DFT results

When HfTa3NbC5 in No. 107 ((100) biaxial strain, ε = +0.75%) is calculated with PBEsol, the unit cell dimension c is 22.52 Å, the mass per unit volume is 12.84 g/cc, the average nearest-neighbor distance is 2.231 Å, the distance from tantalum to the closest atom in its first coordination shell is 2.216 Å, the first-shell Ta bond distance (max.) is 2.248 Å and the strain component in the direction normal to (100) is -0.442 %.
We ran HSE06@PBE on AlBN2 in No. 187 and found that its calculated band gap is 4.45 eV.
We ran PBEsol on Na2ClI in No. 166 and found that its formation energy is -1.62 eV per atom.
We ran CHGNet 0.3.0 (machine-learned potential) on scheelite-type PbWO4 in No. 88 (pressure: 6 GPa) and found that its cell volume per atom is 14.3 Å^3/atom. As measured, PbWO4 (I41/a) at ambient pressure has a volume of 14.99 Å³/atom (290 K, diffraction).
When tetragonal BaC2 is calculated with PBEsol, the cell volume per atom is 22.4 Å^3/atom.
When w-BN (+1.5% uniaxial strain parallel to [0001]) is calculated with PBEsol, the a is 2.540 Å, the unit cell dimension c is 4.268 Å, the mass per unit volume is 3.455 g/cc, the average nearest-neighbor distance is 1.561 Å, the distance from nitrogen to the closest atom in its first coordination shell is 1.561 Å and the first-shell N bond distance (max.) is 1.599 Å. In experiments on unstrained BN (w-BN, wurtzite-like, P63mc), the density is 3.49 g/cm³. In experiments on unstrained BN (wurtzite, P63mc), a = 2.55 Å (300 K).
We ran LDA on rock-salt RbBr (pressure: 0.5 GPa) and found that its cell volume per atom is 36.2 Å^3/atom. Experiment gives RbBr (Fm-3m) at ambient pressure a volume of 40.65 Å³/atom (diffraction).
We ran PBE on Hg2ZnTe3 in C2 (+2% biaxial strain in the (001) plane) and found that its cell volume per atom is 32.7 Å^3/atom.
We ran PBEsol on Pt3Zn3Sn2 in Pmm2 and found that its a is 4.079 Å, its lattice constant b is 5.715 Å, its mass per unit volume is 12.56 g/cc and its average nearest-neighbor distance is 2.639 Å.
We ran LDA on InTaCl8 in No. 3 ((010) biaxial strain, ε = +0.75%) and found that its calculated min. direct gap is 2.449 eV.
We ran PBEsol on SnSi4Ge5 in No. 8 (+0.8% uniaxial strain parallel to [001]) (remark: doubtful: the gap is so narrow that the bands may be inverted) and found that its conduction-band effective mass is 0.23 m_0.
When B2O3 in No. 167 (under biaxial strain of +3% in the (0001) plane, other dimensions fixed) is calculated with PBE0@PBE, the calculated min. direct gap is 7.282 eV.